DFT results

At the DFT (PBEsol) level, the (110) surface of L10 CoPt (P4/mmm) (9.4 Å film) shows a calculated VBM–CBM gap of 0.00 eV. Experiment gives bulk CoPt (phase not stated) a band gap of 0 eV (metallic, no gap).
According to WC, cubic H2La (110) (film 9.9 angstroms in thickness) has a calculated VBM–CBM gap of 0.00 eV. Experiment gives bulk H2La (Fm-3m) a band gap of 0 eV (metallic, no gap).